Calculated properties

crystal	space group	system	theory	remark	result	experimental value
BaSnO3 in its perovskite form	-	(110) film at +2% biaxial strain, space group Ibam, pseudocubic axes a ≤ b	DFT (LDA)	not checked against measurements	unit cell parameter a 4.099 Å; lattice parameter b 4.099 Å; unit-cell dimension c 4.167 Å; cell volume per formula unit 69.97 Å^3; average cation–anion–cation bond angle between linked octahedra 174.0 degrees; max. cell-angle deviation from 90° 1.9 degrees	-
zincblende ZnO with 8.33% Cd cation substitution	-	stress-free, one quasi-random Zn44Cd4O48 cell	DFT (LDA)	not checked against measurements	a lattice parameter 4.530 Å	-
zinc blende AlN with In on 33.3% of the cation sites	-	stress-free, one quasi-random Al32In16N48 cell	DFT-r2SCAN	not checked against measurements	a lattice parameter 4.572 Å	-
wurtzite GaN alloyed with Ca and Ti at 25% and 25% of the cation sites, respectively	-	stress-free, one quasi-random Ga24Ca12Ti12N48 cell	DFT-PBEsol	not checked against measurements	a lattice parameter 3.369 Å; cell length c 5.235 Å	-
ScAu	Pm-3m	-	RPBE	the lattice has imaginary phonons at 295 K in one or more functionals	unit-cell parameter a 3.439 Å	a = 3.369 Å (experimental lattice constant quoted from earlier work)
cubic LiPdGa2	Fm-3m	-	DFT-r2SCAN	-	unit-cell parameter a 6.107 Å	a = 6.055 Å (diffraction)
SrTiO3 in its perovskite form	-	(001) film clamped to the lattice of SrNbO3, space group Ima2, pseudocubic axes a ≤ b	r2SCAN+rVV10	not checked against measurements	unit cell parameter a 4.019 Å; lattice parameter b 4.019 Å; unit-cell dimension c 3.813 Å; cell volume per formula unit 61.59 Å^3; average cation–anion–cation bond angle between linked octahedra 167.5 degrees	-
MoSi2-type Au2Al	-	-	DFT-r2SCAN	the lattice has imaginary phonons at 295 K in one or more functionals	unit-cell parameter a 3.340 Å; cell length c 8.814 Å	-
wurtzite AlN alloyed with Be and Sn at 8.33% and 8.33% of the cation sites, respectively	-	stress-free, one quasi-random Al40Be4Sn4N48 cell	r2SCAN+rVV10	not checked against measurements	a lattice parameter 3.119 Å; cell length c 4.991 Å	-
beta-Mo2N	-	-	RPBE	the lattice has imaginary phonons at 295 K in one or more functionals	unit-cell parameter a 4.2728 Å; cell length c 8.0622 Å	a = 4.21, c = 8.06 Å (tetragonal)
hexagonal HfOsSi	P-62m	-	RPBE	the lattice has imaginary phonons at 295 K in one or more functionals	unit-cell parameter a 6.6642 Å; cell length c 3.764 Å	-
zinc-blende Al0.75Sc0.25N doped with 12.5% Mg on the cation sublattice and compensated by 4.17% vacancies on the N sublattice	-	stress-free, one quasi-random Al30Sc12Mg6N46 cell	r2SCAN+rVV10	not checked against measurements	a lattice parameter 4.545 Å	-
Sb-doped wurtzite AlN with Sb on 16.7% of cation sites	-	stress-free, one quasi-random Al40Sb8N48 cell	DFT-r2SCAN	not checked against measurements	a lattice parameter 3.192 Å; cell length c 5.139 Å	-
polar orthorhombic (Pca21) ZrO2 with Y on 12.5% of the cation sites and compensating vacancies on 3.12% of the O sites, with the dopants filling adjacent cation planes in turn, normal to the polar phase's b axis	-	stress-free, Zr28Y4O62 cell	DFT-PBEsol	the polar phase is strongly distorted	a lattice parameter 5.236 Å; lattice constant b 5.112 Å; cell length c 5.112 Å	-
tetragonal BaNb4O6	P4/mmm	-	DFT-r2SCAN	-	unit-cell parameter a 4.192 Å; cell length c 8.215 Å	a = 4.182, c = 8.213 Å (X-ray diffraction)
rutile cell of 16 TiO2 formula units with 2 Ti replaced with Al and 1 O atom removed	-	lowest arrangement found, (101) film strained 50% of the way to the lattice of IrO2, space group Cm, the ideal rutile cell's axes	r2SCAN+rVV10	not checked against measurements; the rutile cell can't hold a distortion that may lower it; functionals give different space groups; for one orientation of the dopants	unit cell parameter a 4.593 Å; lattice parameter b 4.521 Å; unit-cell dimension c 2.945 Å; cell volume per formula unit 30.57 Å^3; max. cell-angle deviation from 90° 1.1 degrees	-